- GeBi2Te4 in R3m, sheet, 1 layer: MACE-MPA-0 (machine-learned potential) (remark: doubtful: it includes the strain energy of another functional's geometry) ΔH_f -0.2 eV per atom
- w-BN: PBE V/N 6 Å³ per atom; vs expt.: BN (F-43m): volume 5.91 Å³/atom (diffraction)
- AsBiO6Rb2 in Fm-3m: r2SCAN V/N 13 Å³ per atom
- ordered PbS0.5Se0.5 in Pmm2, neutral Se_S center, 32 atoms/cell: PBEsol computed energy gap between occupied and unoccupied states 0.101 eV, computed width of the largest electronic gap close to E_F 0.214 eV; vs expt.: undoped PbS0.5Se0.5 (alloy, Fm-3m): band gap 0.33 eV (300 K)